First-principles data

SrBeSbH in P3m1, +3% uniaxial strain along [0001] | DD-PBE0 | computed band-gap energy 1.93 eV
tetragonal ZnMoO4 (zinc molybdate) in I41/a, No. 88 | GW (G0W0@HSE06) | computed band-gap energy 3.55 eV [measured: ZnMoO4 (P2/c): band gap = 3.17 eV (powder, diffuse reflectance)]
W5MoN6 in P-62m | optB88-vdW (remark: doubtful: it includes the strain energy of another functional's geometry) | E_f -0.31 eV atom⁻¹
rhombohedral As4S3 (tetraarsenic trisulfide) in R-3m, No. 166, under 1.5 GPa | r²SCAN+D3(BJ) | computed band-gap energy 0.00 eV
trigonal TiNbSe4 in P-3m1, No. 164 | r²SCAN+D3(BJ) | E_f -1.13 eV atom⁻¹
trigonal Cd3Ga3Te2SeI3 in P31m, No. 157 | BLYP+D3 | computed band-gap energy 0.44 eV
hexagonal ordered Si0.5Ge0.5 in P63/mmc, No. 194 | WC | mean density of states in a window of roughly ±0.2 eV centred on EF 0.370 states/eV per atom | Fermi velocity averaged over the Fermi surface 11.01 10⁵ m/s | E − EZB 269.7 meV per atom
2H delafossite AuAlO2 | r²SCANh | computed Eg (direct) 2.695 eV
hexagonal Mg2NiSi in P63/mmc, No. 194 | MS-PBEl | mean density of states in a window of roughly ±0.2 eV centred on EF 0.334 states/eV per atom
Mg2BeHgS4 in R3m | GGA-PBEsol | computed band-gap energy 1.15 eV
rhombohedral Sr2Pt3Zn in R-3m, No. 166 | AM05 | mean density of states in a window of roughly ±0.4 eV centred on EF 0.347 states/eV per atom
Cd2Zn4S2TeSe3 in C2 | SevenNet-l3i5+D3(BJ) (machine-learned potential) (remark: without LO-TO splitting) | maximum zone-center phonon frequency (no LO-TO splitting) 277 cm^-1